We ran DFT-PBEsol on U₃O₈ [Cmmm, No. 65] (starting from the C222 structure) and found that its cell volume per atom is 15 Å^3/atom. When U3O8 (C222) is measured, the volume is 15.08 Å³/atom (diffraction).
We ran DFT-PBEsol on rock salt VN [Fm-3m, No. 225] and found that its cell volume per atom is 8 Å^3/atom. When it is measured, the volume is 8.77 Å³/atom (diffraction).
When D019 V₃Sn is calculated with DFT (LDA), the cell volume per atom is 15 Å^3/atom. Experimentally, it has a volume of 15.99 Å³/atom (diffraction).
We ran DFT-PBEsol on Ga3Al2As5 [I-4m2] (+3% uniaxial strain along [100]) and found that its cell volume per atom is 23 Å^3/atom.
We ran DFT (LDA) on BaTiAs₂O₈ [C2/m, No. 12] and found that its cell volume per atom is 14 Å^3/atom.
We ran DFT-HSE06 on Rb₃SbO₄ [Imm2, No. 44] and found that its cell volume per atom is 25 Å^3/atom.
When Sc₃AlN₄ [P2/m, No. 10] is calculated with DFT-r2SCAN, the cell volume per atom is 11 Å^3/atom.
We ran SCAN on Ca₂BiTaO₆ [C2/m, No. 12] and found that its cell volume per atom is 14 Å^3/atom.
When MnPd₂Sn [Fm-3m, No. 225] is calculated with DFT-r2SCAN, the cell volume per atom is 16 Å^3/atom. In experiments on MnPd2Sn (Fm-3m), the volume is 16.25 Å³/atom (diffraction).
When B1 ZnO ([111] axis strained uniaxially by -1.5%) is calculated with PET-MAD-S 1.6 (machine-learned potential), the cell volume per atom is 10 Å^3/atom. In experiments on unstrained ZnO (P63mc), the volume is 11.80 Å³/atom (diffraction).
When MnFe₂Pt₂Pd₅ [P4/mmm, No. 123] is calculated with MACE-MPA-0 (machine-learned potential), the cell volume per atom is 15 Å^3/atom.
When InGaAs₂ [R-3m, No. 166] (+1.5% isotropic strain within the (11-20) plane) is calculated with CHGNet 0.3.0 (machine-learned potential), the cell volume per atom is 22 Å^3/atom.
When GaAl₃P₃As [P3m1, No. 156] is calculated with DFT-PBEsol, the cell volume per atom is 21 Å^3/atom.
We ran DFT-r2SCAN on InF [Fm-3m, No. 225] and found that its cell volume per atom is 21 Å^3/atom.
When InGa₂NAs₂ [Imm2, No. 44] is calculated with DFT-r2SCAN, the cell volume per atom is 20 Å^3/atom.
We ran DFT-PBEsol on Ag₄Cl₂IBr [C2, No. 5] and found that its cell volume per atom is 28 Å^3/atom.